| Crystal | Symmetry | Case | Method | Remark | Highest phonon wavenumber at q = 0 (without LO–TO splitting) [cm⁻¹] | observed |
|---|---|---|---|---|---|---|
| hcp Zn | P63/mmc | -1% uniaxial strain along [0001] | r²SCAN | without LO-TO splitting | 154 | unstrained Zn (hcp, P63/mmc): highest zone-centre phonon 4.57 THz (80 K, Γ3+ mode) |
| orthorhombic ZrSiO4 (zirconium silicate) | Cmmm | - | LDA | without LO-TO splitting | 851 | ZrSiO4 (zircon, tetragonal, I41/amd): highest zone-centre phonon 1008 cm⁻¹ (Raman spectroscopy) |
| tetragonal Co2NiSi6 (cobalt nickel silicide) | I4/mmm | - | PET-OMat-S (machine-learned potential) | without LO-TO splitting | 385 | - |
| monoclinic In4GaScN6 (indium gallium scandium nitride) | Cm | - | GFN1-xTB (tight binding) | without LO-TO splitting | 565 | - |
| trigonal ordered Ga0.75Al0.25N | P3m1 | - | GGA-PBE | without LO-TO splitting | 740 | - |
| orthorhombic TaVWN3 (tantalum vanadium tungsten nitride) | Amm2 | - | PET-OMAD-S (machine-learned potential) | without LO-TO splitting | 607 | - |
| cubic W-Nb-Mo compound WNbMo2 | Fm-3m | - | r²SCAN | without LO-TO splitting | 251 | - |
| orthorhombic ordered Ga0.2Al0.8As | Imm2 | - | PET-MAD-S 1.6+D3(BJ) (machine-learned potential) | without LO-TO splitting | 377 | - |
| tetragonal SrAl2TiO6 (strontium aluminum titanium oxide) | P4/mmm | - | GGA-PBEsol | without LO-TO splitting | 902 | - |
| γ-GaSe | R3m | -1.2% biaxial strain in the (0001) plane | r2SCAN+D3(BJ) | without LO-TO splitting | 319 | unstrained GaSe (γ, R3m): highest zone-centre phonon 307.4 cm⁻¹ (single crystal, 298 K, A1 mode, Raman scattering) |
| hexagonal ordered K0.5Li0.5Te | P63/mmc | at a pressure of 2 GPa | PBE+D4 | without LO-TO splitting | 202 | - |
| monoclinic SbTaCl8 | P2 | - | PET-OMAD-S+D3(BJ) (machine-learned potential) | without LO-TO splitting | 395 | - |
| tetragonal ordered Mg0.5Zn0.5Te | P-4m2 | - | MACE-MPA-0 (machine-learned potential) | without LO-TO splitting | 250 | - |
| orthorhombic GeC (germanium carbide) | Pnnm | at the lattice parameters of SiC | GGA-PBEsol | without LO-TO splitting | 1133 | - |
| monoclinic ordered Ga0.75Al0.25As0.5P0.5 | Cm | - | GGA-PBEsol | without LO-TO splitting | 427 | - |
| hexagonal WS2 (tungsten disulfide) | P63/mmc | (0001) plane strained biaxially by -2.4% | LDA | without LO-TO splitting | 454 | unstrained WS2 (P63/mmc): highest zone-centre phonon 438.3 cm⁻¹ (powder, 300 K, infrared reflectance) |
| orthorhombic ordered HfSn0.5Ge0.5O4 | Immm | at a pressure of 5 GPa | MACE-MPA-0 (machine-learned potential) | without LO-TO splitting | 781 | - |
| zinc-blende mercury telluride | - | -0.8% [110] uniaxial strain | LDA | without LO-TO splitting | 120 | HgTe (zinc blende, F-43m): highest zone-centre phonon 116 cm⁻¹ (film, 1.5 K, resonant Raman scattering) |
| CdI2 (cadmium iodide) | - | two-dimensional structure, in-plane strain: +2.25%, biaxial | SCAN | without LO-TO splitting | 135 | - |
| trigonal ordered In0.25Ga0.75Te | P3m1 | - | PET-OMat-S+D3(BJ) (machine-learned potential) | without LO-TO splitting | 273 | - |
| tetragonal Co2Pt3Si10 (cobalt platinum silicide) | I4/mmm | - | SevenNet-l3i5 (machine-learned potential) | without LO-TO splitting | 391 | - |
| trigonal MoNbWC3 (molybdenum niobium tungsten carbide) | P3m1 | - | MACE-MPA-0 (machine-learned potential) | without LO-TO splitting | 564 | - |
| marcasite-type ruthenium diarsenide | - | (001) plane strained biaxially by +1% | r²SCAN | without LO-TO splitting | 293 | - |
| orthorhombic TiSi (titanium monosilicide) | Cmmm | +3% biaxial strain parallel to (001), zero out-of-plane strain | r²SCAN | without LO-TO splitting | 337 | - |
| rutile (titanium dioxide) | - | (001) plane strained biaxially by -1.2% | GGA-PBEsol | without LO-TO splitting | 816 | unstrained TiO2 (rutile, P42/mnm): highest zone-centre phonon 826 cm⁻¹ (Raman-active B2g mode) |
| cubic Ba2ZrSnO6 (barium zirconium tin oxide) | Fm-3m | - | rigid-ion Morse (force field) | without LO-TO splitting | 875 | - |
| hexagonal Li3N (lithium nitride) | P6/mmm | -0.5% [0001] uniaxial strain | GGA-PBEsol | without LO-TO splitting | 705 | - |
| Hg2SSe | P-4m2 | - | revPBE | without LO-TO splitting | 211 | - |
| hexagonal HfN (hafnium nitride) | P63/mmc | - | GGA-PBEsol | without LO-TO splitting | 479 | - |
| Bi2S3 (bismuth sulfide) | - | two-dimensional structure, in-plane strain: +1.2%, biaxial | GGA-PBEsol | without LO-TO splitting | 256 | - |
| tellurium-I | - | +2.4% [1-100] uniaxial strain | r²SCAN | without LO-TO splitting | 145 | unstrained Te (hexagonal (trigonal) tellurium, P3121): highest zone-centre phonon 141.1 cm⁻¹ (Raman) |
| Al8P2As3Sb3 | P3m1 | - | MACE-MPA-0 (machine-learned potential) | without LO-TO splitting | 419 | - |